Simulation summary

According to RPBE, hexagonal Y2O2S has a cell volume per atom of 17 Å3/atom. As measured, unstrained PtAl2 (Fm-3m) has a volume of 17.20 Å³/atom (diffraction). According to MEAM (force field), fluorite-type PtAl2 in Fm-3m, No. 225 (+4.5% biaxial strain in the (110) plane) has a cell volume per atom of 16 Å3/atom. At the DFT-PBEsol level, NaO4Re in I4_1/a, No. 88 shows a cell volume per atom of 14 Å3/atom. According to DFT-PBEsol, Ca3MgGe2 in Pn-3m, No. 224 has a cell volume per atom of 28 Å3/atom. As measured, LiGaSi (F-43m) has a volume of 18.83 Å³/atom (diffraction). According to rVV10, half-Heusler LiGaSi has a cell volume per atom of 17 Å3/atom. When unstrained Mg (P63/mmc) is measured, the volume is 23.79 Å³/atom (diffraction). According to PBE+D3, hcp Mg in P63/mmc (+0.5% biaxial strain in the (0001) plane) has a cell volume per atom of 22 Å3/atom. Measurements on SrCl2 (Fm-3m) find a volume of 28.23 Å³/atom (diffraction). At the PET-OMAD-S (machine-learned potential) level, fluorite-type SrCl2 in Fm-3m shows a cell volume per atom of 27 Å3/atom. In the lab, RuSe2 (Pa-3) shows a volume of 17.42 Å³/atom (diffraction). At the r2SCAN+D3(BJ) level, RuSe2 in P4_2/mnm, No. 136 shows a cell volume per atom of 20 Å3/atom. When unstrained ZnS (P63mc) is measured, the volume is 19.81 Å³/atom (diffraction). According to DFT (LDA), hexagonal ZnS (+2.25% biaxial strain in the (0001) plane) has a cell volume per atom of 19 Å3/atom. At the DFT-PBE level, KNa3H4 in Pm-3m, No. 221 shows a cell volume per atom of 17 Å3/atom. According to WC, NaN3 in C2/m has a cell volume per atom of 15 Å3/atom. According to PET-MAD-S 1.6 (machine-learned potential), Ti6AlInC2 in Fm-3m, No. 225 has a cell volume per atom of 15 Å3/atom. At the WC level, Y3MgTl2 in P-3m1, No. 164 shows a cell volume per atom of 26 Å3/atom. As measured, unstrained GaN (P63mc) has a volume of 11.52 Å³/atom (diffraction). At the PBEsol+D3 level, wurtzite GaN in P6_3mc, No. 186 (-2.25% biaxial strain in the (0001) plane) shows a cell volume per atom of 11 Å3/atom. Experimentally, MgTe (P63mc) has a volume of 32.42 Å³/atom (diffraction). According to DFT (LDA), wurtzite MgTe has a cell volume per atom of 32 Å3/atom. As measured, HgS (F-43m) has a volume of 25.05 Å³/atom (diffraction). According to DFT-PBEsol, β-HgS in F-43m, No. 216 has a cell volume per atom of 26 Å3/atom.